Within vdW-DF-cx, ScNaO2 (space group P6_3/mmc) is found to have a volume of 11.9 Å³/atom. Measurements on ScNaO2 (R-3m) find a volume of 11.77 Å³/atom (diffraction).
Hf2PdIn (space group P4/mmm) was studied in LDA, where its volume equals 18.4 Å³/atom.
NiScF6 (space group R-3) (P = 6 GPa) was studied in PET-OMat-S (machine-learned potential), where its volume equals 11.7 Å³/atom.
Au5ZrP (space group P4/mmm) was studied in HSE, where its volume equals 18.7 Å³/atom.
TlKH2F4 (space group I422) was studied in GGA-PBEsol, where its volume equals 14.4 Å³/atom.
Rb2SeCl4I2 (space group I4/mmm) was studied in BLYP, where its volume equals 38.9 Å³/atom.
Ga5P2AsBi2 (space group C2) was studied in r²SCAN, where its volume equals 24.8 Å³/atom.
CoTi2 (space group I4/mcm) was studied in HSE, where its volume equals 14.6 Å³/atom. Measurements on CoTi2 (Fd-3m) find a volume of 12.70 Å³/atom (diffraction).
Within GGA-PBEsol, SrPtSi3 (space group Fmm2) is found to have a volume of 18.2 Å³/atom.
HgHfS2 (space group P3m1) was studied in PET-OMat-S (machine-learned potential), where its volume equals 29.3 Å³/atom.
Within rev-vdW-DF2, HfO2 (space group P4_2/nmc) (biaxially strained by -2.4% in the (100) plane) is found to have a volume of 10.7 Å³/atom. When unstrained HfO2 (P21/c) is measured, the volume is 11.53 Å³/atom (diffraction).
C9Si (space group R3m) was studied in GGA-PBEsol, where its volume equals 6.5 Å³/atom.